{"compound": "hexagonal C2 In1 Mg1 Ti4", "space_group": "P-6m2", "system": "neutral Ti-on-In antisite defect (Ti_{In}), 32-atom supercell", "method": "WC", "mean density of states in a window of roughly ±0.4 eV centred on EF [states/eV per atom]": 0.751}
{"compound": "monoclinic Ba1 Ge3 Se2 Te2", "space_group": "Pm", "method": "DFT-r2SCAN", "remark": "doubtful: it includes the strain energy of another functional's geometry", "energy relative to the composition-weighted average of BaGe3Se4 and BaGe3Te4 in their Pm forms [meV atom⁻¹]": -12.80}
{"compound": "tetragonal Al4 Co1 Ni2 Pt1", "space_group": "P4mm", "method": "DFT-r2SCAN", "net magnetic moment μ [μ_B/atom]": 0.07}
{"compound": "In2AlAs3", "space_group": "P63mc", "system": "(10-10) surface, 10.9 Å film", "method": "HISS", "theoretical smallest valence-to-conduction band gap at the same k-point [eV]": 1.737}
{"compound": "HgZnTe2", "space_group": "I-42d", "system": "(110) surface, 8.9 Å film", "method": "Stillinger-Weber (force field)", "surface energy per unit area [J/m2]": 0.56}
{"compound": "tetragonal Ag1 Al4 Cu15", "space_group": "P4/mmm", "system": "Cd-for-Al substitution (Cd_{Al}) (site 1 of 2), 12.5% Cd doping", "method": "r2SCAN+D4", "mean density of states in a window of roughly ±0.4 eV centred on EF [states/eV per atom]": 0.278}
{"compound": "antifluorite dimagnesium germanide", "space_group": "Fm-3m", "system": "Te-for-Mg substitution (Te_{Mg}), 1-in-32 replacement", "method": "DFT-r2SCAN", "unit cell dimension a [Å]": 6.407, "avg. dopant–NN distance (4 neighbors) [Å]": 2.863, "relative variation of the volume per atom [%]": 1.907}
{"compound": "tetragonal Cl5 Cs2 F1 Ir1", "space_group": "I4mm", "system": "neutral Cl vacancy defect (Vac_{Cl}) (site 1 of 2), 36-atom supercell", "method": "DFT-PBEsol", "mean density of states in a window of roughly ±0.4 eV centred on EF [states/eV per atom]": 0.677, "spin polarisation in the vicinity of the Fermi level [%]": -28.51, "net spin magnetisation per cell [μ_B]": 2.98, "maximum site-projected spin moment [μ_B]": 0.434}
{"compound": "Na2AcYS4", "space_group": "P2/m", "system": "P substituting for S (next to 2 Ac, 3 Na and 1 Y), 1 in 16", "method": "DFT-PBEsol", "remark": "doubtful: differences from other cells or methods may come from unequal k-meshes, smearings or other settings", "maximum site-projected spin moment [μ_B]": 0.511}
{"compound": "BaFe2F8", "space_group": "C2", "system": "neutral F vacancy (site 2 of 4), 33-atom cell", "method": "DFT-r2SCAN", "remark": "doubtful: the moment doesn't fit the electron count, so bands are partly filled on this k-mesh", "net spin magnetisation per cell [μ_B]": 0.589, "maximum site-projected spin moment [μ_B]": 4.114}
{"compound": "tetragonal As1 Hf2 Si1 Te2", "space_group": "P-4m2", "system": "2D sheet, 2-layer slab", "method": "HSE06+D3(BJ)", "mean density of states in a window of roughly ±0.2 eV centred on EF [states/eV per atom]": 0.183}
{"compound": "tetragonal Al1 Co6 Ge1", "space_group": "P4/mmm", "system": "neutral Co vacancy defect (Vac_{Co}) (site 2 of 3), 32-atom supercell", "method": "DFT-PBEsol", "remark": "doubtful", "net spin magnetisation per cell [μ_B]": 28.09}
{"compound": "orthorhombic ordered Mg0.5Zn0.5S", "space_group": "Pnma", "system": "(001) slab, d_slab = 6.9 Å", "method": "PBEsol+D3(BJ)", "remark": "doubtful: it includes the strain energy of another functional's geometry", "surface energy per unit area [J/m2]": 0.68}
{"compound": "rhombohedral F6 Rb3 Sb1", "space_group": "R3", "system": "Hf-for-Sb substitution (Hf_{Sb}), 1-in-4 replacement", "method": "DFT-PBEsol", "remark": "doubtful: the moment doesn't fit the electron count, so bands are partly filled on this k-mesh", "net spin magnetisation per cell [μ_B]": 0.750, "maximum site-projected spin moment [μ_B]": 0.026}
{"compound": "monoclinic Ca2 Cl3 O2", "space_group": "C2/m", "system": "(010) slab, d_slab = 6.0 Å", "method": "DFT-r2SCAN", "surface energy per unit area [J/m2]": 0.46}
{"compound": "fluorite-type platinum dialuminide", "space_group": "Fm-3m", "system": "Cr-for-Al substitution (Cr_{Al}), 1-in-16 replacement", "method": "r2SCAN+rVV10", "ΔE_sub [eV]": 1.51}
{"compound": "Sr3Cr2O8", "space_group": "R-3m", "system": "neutral O vacancy (2-fold site), 26-atom cell", "method": "DFT-r2SCAN", "remark": "doubtful: differences from other cells or methods may come from unequal k-meshes, smearings or other settings", "maximum site-projected spin moment [μ_B]": 1.829}
{"compound": "orthorhombic Fe1 Sc1 Zr2", "space_group": "Pnma", "method": "r2SCAN-L", "remark": "doubtful: it includes the strain energy of another functional's geometry", "formation energy [eV/atom]": -0.05}
{"compound": "In1 Sb1 Se3", "system": "Hg-for-In substitution (Hg_{In}) in a sheet, 1-in-4 replacement", "method": "DFT-HSE06", "theoretical maximum gap around the Fermi energy [eV]": 0.784, "theoretical energy separation between the highest filled and lowest empty states [eV]": 0.000}
{"compound": "triclinic Hf3 N6 Ti2 Zr1", "space_group": "P1", "system": "neutral Hf vacancy defect (Vac_{Hf}) (site 2 of 3), 36-atom supercell", "method": "DFT-r2SCAN", "avg. 1NN radial relaxation around the defect (+ outward, − inward) [Å]": 0.080, "maximum host-atom displacement Δr_max [Å]": 0.145}
{"compound": "RhBiSe", "space_group": "P213", "method": "DFT-r2SCAN", "unit cell dimension a [Å]": 6.340, "density ρ [g/cm3]": 10.19, "average distance from each atom to its closest neighbor [Å]": 2.608, "separation of the closest pair of atoms [Å]": 2.564, "measured": "a = 6.283 Å, density 10.47 g/cm³ (pyrite type, 298 K, ordered, X-ray density)"}
{"compound": "hexagonal Ag1 Hf1 Zn1", "space_group": "P-62m", "system": "neutral Ag vacancy defect (Vac_{Ag}) (next to 2 Ag, 3 Hf and 6 Zn), relative to the pure elements, supercell of 27 atoms", "method": "PET-MAD-S 1.6 (machine-learned potential)", "energy of formation [eV]": 0.73}
{"compound": "Ni2CuAl4", "space_group": "R-3m", "system": "(10-11) surface, 10.4 Å film", "method": "rev-vdW-DF2", "mean density of states in a window of roughly ±0.2 eV centred on EF [states/eV per atom]": 0.466}
{"compound": "trigonal Cr1 H6 Mg1 Rb2", "space_group": "P-3m1", "method": "DFT-r2SCAN", "remark": "doubtful: two programs disagree under PBEsol", "maximum site-projected spin moment [μ_B]": 1.571}
{"compound": "Al6P5As", "space_group": "C222", "system": "N substituting for As, 1 in 6", "method": "r2SCANh", "theoretical maximum gap around the Fermi energy [eV]": 2.284, "theoretical energy separation between the highest filled and lowest empty states [eV]": 2.284}
{"compound": "orthorhombic Ga2 Mn1 O8 Sb1", "space_group": "Cmmm", "system": "neutral O vacancy defect (Vac_{O}) (next to 1 Ga, 1 Mn and 1 Sb), 24-atom supercell", "method": "DFT-HSE06", "mean density of states in a window of roughly ±0.4 eV centred on EF [states/eV per atom]": 0.000, "net spin magnetisation per cell [μ_B]": 6, "maximum site-projected spin moment [μ_B]": 2.744}
{"compound": "hexagonal calcium ruthenium trioxide (CaRuO3)", "space_group": "P6322", "method": "DFT-PBEsol", "unit cell dimension a [Å]": 5.444, "cell parameter along the c axis [Å]": 5.102, "density ρ [g/cm3]": 4.797, "average distance from each atom to its closest neighbor [Å]": 2.062, "mean nearest-neighbour (NN) distance of calcium for a coordination number of 6 [Å]": 2.351}
{"compound": "orthorhombic Ba1 H1 O2 V1", "space_group": "Pmmm", "system": "F-for-O substitution (F_{O}), 1-in-12 replacement", "method": "DFT-PBEsol", "remark": "doubtful", "unit cell dimension a [Å]": 3.973, "b-axis lattice constant [Å]": 3.919, "cell parameter along the c axis [Å]": 3.924, "avg. dopant–NN distance (2 neighbors) [Å]": 2.143, "relative variation of the volume per atom [%]": 1.266}
{"compound": "trigonal C2 Ga2 Mo3 V1", "space_group": "P3m1", "system": "neutral C vacancy defect (Va_{C}) (next to 6 Mo), 32-atom supercell", "method": "DFT-PBEsol", "mean density of states in a window of roughly ±0.4 eV centred on EF [states/eV per atom]": 0.562}
{"compound": "orthorhombic ordered Zr0.5Ti0.5Si2", "space_group": "Pmma", "system": "(110) slab, d_slab = 7.6 Å", "method": "DFT (LDA)", "mean density of states in a window of roughly ±0.2 eV centred on EF [states/eV per atom]": 0.385}
{"compound": "monoclinic As1 In6 P4 Sb1", "space_group": "C2", "system": "neutral In interstitial (In_{i}), relative to the pure elements, supercell of 36 atoms", "method": "DFT-HSE06", "remark": "doubtful: it includes the strain energy of another functional's geometry", "energy of formation [eV]": 3.21}
{"compound": "monoclinic Ga4 In2 S5 Se1", "space_group": "Cm", "method": "PBEsol+D3(BJ)", "remark": "doubtful: it includes the strain energy of another functional's geometry", "formation energy [eV/atom]": -0.62}